Calculated properties

* CuSe$_{3}$Br (space group Pmna, No. 53): SCAN aggregate shear modulus 10.9 GPa, effective isotropic Young modulus Y 28.2 GPa, isotropic Poisson's ratio 0.288, elastic stiffness c11 79.3 GPa, elastic stiffness c12 11.8 GPa, elastic stiffness c13 20.6 GPa
* O3-LCO: RPBE aggregate shear modulus 77.6 GPa, effective isotropic Young modulus Y 196 GPa, isotropic Poisson's ratio 0.261, elastic stiffness c11 324 GPa, elastic stiffness c12 91.2 GPa, elastic stiffness c13 56.6 GPa [measured: shear modulus 80 GPa (pulse-echo ultrasound), Young's modulus 198 GPa (pulse-echo ultrasound), Poisson's ratio 0.24 (pulse-echo ultrasound)]
* NaCl-type ytterbium telluride: SCAN aggregate shear modulus 29.8 GPa, effective isotropic Young modulus Y 72.1 GPa, isotropic Poisson's ratio 0.209, elastic stiffness c11 112 GPa, elastic stiffness c12 6.1 GPa, elastic stiffness c13 6.1 GPa
* defect stannite HgIn$_{2}$Te$_{4}$: r²SCAN0 aggregate shear modulus 15.6 GPa, effective isotropic Young modulus Y 39.6 GPa, isotropic Poisson's ratio 0.269, elastic stiffness c11 42.7 GPa, elastic stiffness c12 27.1 GPa, elastic stiffness c13 19.9 GPa [measured: C11 43.1 GPa (defect stannite, single crystal, 77 K, ultrasonic), C12 25.4 GPa (defect stannite, single crystal, ultrasonic pulse superposition), C13 21.8 GPa (defect stannite, single crystal, ultrasonic pulse superposition)]
* rock-salt sodium chloride (space group Fm$\bar{3}$m, No. 225): revPBE aggregate shear modulus 12.4 GPa, effective isotropic Young modulus Y 30.7 GPa, isotropic Poisson's ratio 0.240, elastic stiffness c11 37.0 GPa, elastic stiffness c12 10.9 GPa, elastic stiffness c13 10.9 GPa [measured: shear modulus 15.3 GPa (halite), Young's modulus 38.96 GPa (single crystal), Poisson's ratio 0.24 (Voigt average from experimental elastic constants), C11 48.6 GPa (NaCl type, single crystal), C12 12.6 GPa (NaCl structure, 298 K, adiabatic)]
* rock-salt calcium telluride: AM05 aggregate shear modulus 24.5 GPa, effective isotropic Young modulus Y 60.4 GPa, isotropic Poisson's ratio 0.235, elastic stiffness c11 86.8 GPa, elastic stiffness c12 13.6 GPa, elastic stiffness c13 13.6 GPa
* BaMn$_{2}$P$_{2}$ (space group I4/mmm, No. 139): revPBE+D3 aggregate shear modulus 53.6 GPa, effective isotropic Young modulus Y 135 GPa, isotropic Poisson's ratio 0.261, elastic stiffness c11 150 GPa, elastic stiffness c12 82.5 GPa, elastic stiffness c13 65.6 GPa
* CdSb (space group Pbca): BLYP aggregate shear modulus 14.6 GPa, effective isotropic Young modulus Y 37.4 GPa, isotropic Poisson's ratio 0.281, elastic stiffness c11 36.1 GPa, elastic stiffness c12 21.8 GPa, elastic stiffness c13 20.1 GPa
* rock-salt cesium fluoride: r²SCAN+rVV10 aggregate shear modulus 11.2 GPa, effective isotropic Young modulus Y 29.8 GPa, isotropic Poisson's ratio 0.329, elastic stiffness c11 59.5 GPa, elastic stiffness c12 13.7 GPa, elastic stiffness c13 13.7 GPa [measured: shear modulus 9.61 GPa (NaCl structure, polycrystal, 298 K, Voigt-Reuss-Hill average of single-crystal constants, from single-crystal elastic constants), Young's modulus 25.41 GPa (NaCl structure, polycrystal, 298 K, Voigt-Reuss-Hill average of single-crystal constants, from single-crystal elastic constants), Poisson's ratio 0.323 (NaCl structure, polycrystal, 298 K, Voigt-Reuss-Hill average of single-crystal constants, from single-crystal elastic constants), C11 44.06 GPa (NaCl structure, single crystal, 298 K, adiabatic, ultrasonic), C12 13.8 GPa (NaCl structure)]
* Fe2P (space group P-62m): PBE+U aggregate shear modulus 52.7 GPa, effective isotropic Young modulus Y 130 GPa, isotropic Poisson's ratio 0.229
* ScF$_{3}$ (scandium fluoride) (space group Pm$\bar{3}$m, No. 221): vdW-DF2 aggregate shear modulus 40.5 GPa, effective isotropic Young modulus Y 105 GPa, isotropic Poisson's ratio 0.301, elastic stiffness c11 230 GPa, elastic stiffness c12 17.4 GPa, elastic stiffness c13 17.4 GPa
* GdAl2 (space group Fd-3m): r²SCAN aggregate shear modulus 68.8 GPa, elastic stiffness c11 178 GPa, elastic stiffness c12 34.0 GPa, elastic stiffness c13 34.0 GPa, elastic stiffness c33 178 GPa, elastic stiffness c44 66.7 GPa [measured: C11 169.3 GPa (4 K, measured elastic constants), C12 34.92 GPa (4 K, measured elastic constants), C44 64.61 GPa (4 K, measured elastic constants)]
* chalcopyrite cadmium tin arsenide: SCAN aggregate shear modulus 25.5 GPa, effective isotropic Young modulus Y 66.1 GPa, isotropic Poisson's ratio 0.299, elastic stiffness c11 76.6 GPa, elastic stiffness c12 43.6 GPa, elastic stiffness c13 44.1 GPa [measured: Young's modulus 75 GPa]
* Bi2ZnB2O7 (space group Pba2): r²SCAN+D4 aggregate shear modulus 50.0 GPa, effective isotropic Young modulus Y 130 GPa, isotropic Poisson's ratio 0.298, elastic stiffness c11 178 GPa, elastic stiffness c12 69.9 GPa, elastic stiffness c13 75.8 GPa
* ZnSO4·7H2O (space group P212121): RPBE aggregate shear modulus 8.56 GPa, effective isotropic Young modulus Y 21.6 GPa, isotropic Poisson's ratio 0.263, elastic stiffness c11 29.2 GPa, elastic stiffness c12 13.2 GPa, elastic stiffness c13 9.3 GPa
* zinc gallate spinel: r²SCAN+D4 aggregate shear modulus 87.8 GPa, effective isotropic Young modulus Y 230 GPa, isotropic Poisson's ratio 0.310, elastic stiffness c11 276 GPa, elastic stiffness c12 165 GPa, elastic stiffness c13 165 GPa [measured: Young's modulus 227 GPa (polycrystal)]